First-principles data

Compound & Symmetry & Case & Theory & Remark & Workfunction [eV] & experiment \\
\hline
Sb2 Se3 & - & mercury-on-antimony substitution in a sheet, 1 in 14 & PBEsol & doubtful & 5.4 & - \\
C1 Ge1 Si2 (11-20) surface & No. 160 & 5.0 Å film & revPBE+D3(BJ) & - & 4.7 & - \\
MnP-type IrSi & Pnma & (001) surface, 9.4 Å film & PBEsol & - & 4.8 & IrSi (Pnma): work function 5.08 eV (photoemission in UHV) \\
As1 Cr1 & - & film, in (010) orientation,, about 7 Å thick, with Sb for the outermost As & PBE & - & 4.8 & - \\
BaHfSe6 & - & sheet & PBEsol & doubtful & 5.7 & - \\
Ni1 Pt1 Ru2 (010) surface & No. 8 & 5.3 Å film & PBE & - & 4.6 & - \\
As2 Ca1 Ni2 (100) surface & No. 139 & 6.2 Å film & PBE & - & 4.0 & - \\
Pb2SnGeS4 & Pm & sheet, 2 layers & r2SCAN+rVV10 & doubtful & 2.5 & - \\
NiSiAs & F-43m & (110) surface, 3.9 Å film & LDA & - & 5.0 & - \\
Bi2Te3-type In2Te3 & R-3m & sheet, 1 layer & r2SCAN+D3(BJ) & - & 5.5 & - \\
La2NiS4 & I4/mmm & (100) surface, 11.7 Å film & PBE & - & 5.1 & - \\
Co1 Fe4 (100) surface & No. 12 & 10.4 Å film & LDA & doubtful & 4.6 & - \\
Ir1 Pt1 Si2 (100) surface & No. 31 & 5.3 Å film & PBE & - & 4.9 & - \\
PdAu2 & I4/mmm & (001) surface, 12.1 Å film & PBEsol & - & 5.3 & - \\
PdSn4 & Ccce & (001) surface, 12.8 Å film & PBEsol & - & 4.3 & - \\
Ir1 Ni1 Si2 & - & film, in (010) orientation,, about 12 Å thick (on the ordered crystal's own axes), with Pt for the outermost Ir & r2SCAN+rVV10 & - & 4.7 & - \\